* CaAgSCl (#160): r²SCAN+rVV10 calculated direct band gap 2.122 eV
* Zn2TiSnO6 (R3): HSE06 hybrid DFT calculated band gap 4.38 eV
* NbCrN (#129): r²SCAN+SOC atomic volume 11.1 A^3/atom; vs measured: volume 11.36 Å³/atom (diffraction)
* Nb2CN (Cmc21): r2SCAN meta-GGA formation enthalpy -0.82 eV/atom
* ZnCd3P8 (#1): DFT (PBEsol) arithmetic mean of the Voigt and Reuss shear moduli 32.48 GPa, polycrystalline Young's modulus (Hill) 83.71 GPa, maximum zone-centre vibrational frequency of the computational cell 464.7 cm-1, energy of mixing ΔE_mix (reference states: CdP2 and ZnP2, both in space group Pna21) 9.645 meV per atom, Poisson's ratio (Voigt–Reuss–Hill average) 0.289, longitudinal acoustic velocity (polycrystalline average) 5.157 km s⁻¹
* TlLiCd3O4 (#8): DFT (PBEsol) (remark: doubtful) one-third of the trace of the high-frequency dielectric tensor 6.617, polarization-averaged long-wavelength refractive index 2.572
* NiFe5 (#10): DFT-LDA (remark: doubtful: it includes the strain energy of another functional's geometry) formation enthalpy 0.16 eV/atom
* Mg2Si2PSbAs2 (#5), ε_biax = +3% in the (001) plane: DFT-LDA E_strain 13.35 meV per atom, mean biaxial stress (tension positive) 2.925 GPa